First-principles data

formula  symmetry  system  theory  remark  result  observed
BaSrTi2O6  Amm2  -  PBE  -  lattice constant a 7.918 Å; lattice constant b 5.692 Å; lattice constant c 5.727 Å; density 5.362 g/cm³; mean distance to the nearest neighbour 2.062 Å; shortest distance from Sr to its first shell of neighbours 2.663 Å  -
In4GaAlP6  Pm  -1.5% uniaxial strain along [100]  PBE  -  lattice constant a 7.007 Å; lattice constant b 4.123 Å; lattice constant c 10.08 Å; density 4.230 g/cm³; mean distance to the nearest neighbour 2.462 Å; shortest distance from P to its first shell of neighbours 2.396 Å  -
Mn5Si3  P6_3/mcm, #193  (0001) in-plane biaxial strain of -3%  PBEsol  -  lattice constant a 6.463 Å; lattice constant c 4.638 Å; density 7.106 g/cm³; mean distance to the nearest neighbour 2.248 Å; shortest distance from Si to its first shell of neighbours 2.232 Å; longest distance from Si to its first shell of neighbours 2.677 Å  unstrained Mn5Si3 (hexagonal D8_8, P63/mcm): a = 6.91, c = 4.81 Å (300 K); unstrained Mn5Si3 (hexagonal, P63/mcm): density = 6.02 g/cm³ (theoretical density)
Cd2MgO3  P-3m1, #164  (0001) in-plane biaxial strain of +2%  PBE  -  lattice constant a 3.307 Å; lattice constant c 7.986 Å; density 6.523 g/cm³; mean distance to the nearest neighbour 2.296 Å; shortest distance from Cd to its first shell of neighbours 2.374 Å; longest distance from Cd to its first shell of neighbours 2.400 Å  -
Ba4PbTi5O15  P4/mmm  -  PBE  -  lattice constant a 4.010 Å; lattice constant c 20.04 Å; density 6.369 g/cm³; mean distance to the nearest neighbour 2.166 Å; shortest distance from Ba to its first shell of neighbours 2.836 Å; longest distance from Ba to its first shell of neighbours 2.843 Å  -
Al2Ga3As3Sb2  I-4m2, #119  P = 3 GPa  PBE  -  lattice constant a 4.137 Å; lattice constant c 29.14 Å; density 4.871 g/cm³; mean distance to the nearest neighbour 2.505 Å; shortest distance from Sb to its first shell of neighbours 2.605 Å; longest distance from Sb to its first shell of neighbours 2.613 Å  -
AlTi2Hf2N3  P6_3/mmc, #194  (0001) in-plane biaxial strain of -1%  r2SCAN  -  lattice constant a 3.070 Å; lattice constant c 24.14 Å; density 8.792 g/cm³; mean distance to the nearest neighbour 2.240 Å; shortest distance from Hf to its first shell of neighbours 2.195 Å; longest distance from Hf to its first shell of neighbours 2.248 Å  -
Sn3HfO6  P4/mmm, #123  P = 2 GPa  PBEsol  -  lattice constant a 4.080 Å; lattice constant c 8.082 Å; density 7.782 g/cm³; mean distance to the nearest neighbour 2.189 Å; shortest distance from Hf to its first shell of neighbours 2.040 Å; longest distance from Hf to its first shell of neighbours 2.045 Å  -
Fe2PtNi  P2/m  +1.5% uniaxial strain along [010]  PBE  -  lattice constant a 4.440 Å; lattice constant b 2.703 Å; lattice constant c 4.498 Å; density 11.81 g/cm³; mean distance to the nearest neighbour 2.599 Å; shortest distance from Ni to its first shell of neighbours 2.599 Å  -
Fe2AsSb  Amm2  +2% biaxial strain in the (001) plane  PBEsol  -  lattice constant a 5.074 Å; lattice constant b 11.57 Å; lattice constant c 6.242 Å; density 8.385 g/cm³; mean distance to the nearest neighbour 2.422 Å; shortest distance from As to its first shell of neighbours 2.344 Å  -
Al2YN3  Cmc2_1, #36  +2% [010] uniaxial strain  PBEsol  -  lattice constant a 10.04 Å; lattice constant b 5.862 Å; lattice constant c 5.076 Å; density 4.109 g/cm³; mean distance to the nearest neighbour 1.955 Å; shortest distance from Y to its first shell of neighbours 2.252 Å  -
VCoMnO4  C2/m, #12  -  PBE+U  -  lattice constant a 9.057 Å; lattice constant b 5.894 Å; lattice constant c 6.425 Å; β of the conventional cell 90.10 °  -
Mo7NbN8  P3m1, #156  -3% [0001] uniaxial strain  PBE  -  lattice constant a 5.824 Å; lattice constant c 5.515 Å; density 8.985 g/cm³; mean distance to the nearest neighbour 2.150 Å; shortest distance from Mo to its first shell of neighbours 2.145 Å; longest distance from Mo to its first shell of neighbours 2.205 Å  -
Pd2GeSi  P2_1/m, #11  -  PBEsol  -  lattice constant a 5.636 Å; lattice constant b 3.496 Å; lattice constant c 6.172 Å; density 8.564 g/cm³; mean distance to the nearest neighbour 2.450 Å; β of the conventional cell 90.04 °  -
Cr2YLaO6  R3, #146  -  PBE  -  lattice constant a 5.500 Å; lattice constant c 13.29 Å; density 6.120 g/cm³; mean distance to the nearest neighbour 2.049 Å; shortest distance from Y to its first shell of neighbours 2.264 Å; longest distance from Y to its first shell of neighbours 2.446 Å  -
Mn2Bi2BaO8  R-3, #148  -  PBE+U  -  lattice constant a 5.123 Å; lattice constant c 31.17 Å  -
GaOsBa2O6  Fm-3m, #225  -  r2SCAN  not the ground state  lattice constant a 8.002 Å; density 8.176 g/cm³; mean distance to the nearest neighbour 2.157 Å  -
Ti2HfN3  Immm, #71  -1.2% [100] uniaxial strain  PBE  -  lattice constant a 3.051 Å; lattice constant b 4.366 Å; lattice constant c 9.297 Å; density 8.480 g/cm³; mean distance to the nearest neighbour 2.142 Å; shortest distance from Ti to its first shell of neighbours 2.121 Å  -
AgAuTa6  Pm-3, #200  -  PBEsol  -  lattice constant a 5.178 Å; density 16.63 g/cm³; mean distance to the nearest neighbour 2.658 Å  -
Ca2BaAs2  Cmc2_1, #36  -  PBEsol  -  lattice constant a 4.634 Å; lattice constant b 18.51 Å; lattice constant c 7.068 Å; density 4.025 g/cm³; mean distance to the nearest neighbour 3.000 Å  -
CrLiRbO3  Cmcm, #63  -  PBE+U  -  lattice constant a 5.625 Å; lattice constant b 10.32 Å; lattice constant c 5.498 Å  -
LiFeSbO4  Imma  -  PBE+U  -  lattice constant a 6.076 Å; lattice constant b 6.220 Å; lattice constant c 9.004 Å  -
Mn4SeTe3  P4mm  -0.5% biaxial strain in the (001) plane  rev-vdW-DF2  -  lattice constant a 4.043 Å; lattice constant c 12.11 Å; density 5.717 g/cm³; mean distance to the nearest neighbour 2.584 Å; shortest distance from Te to its first shell of neighbours 2.650 Å; longest distance from Te to its first shell of neighbours 2.653 Å  -
W4SeTe7  P3m1, #156  -  rev-vdW-DF2  -  lattice constant a 3.505 Å; lattice constant c 27.98 Å; density 9.523 g/cm³; mean distance to the nearest neighbour 2.707 Å; shortest distance from Te to its first shell of neighbours 2.731 Å; longest distance from Te to its first shell of neighbours 2.739 Å  -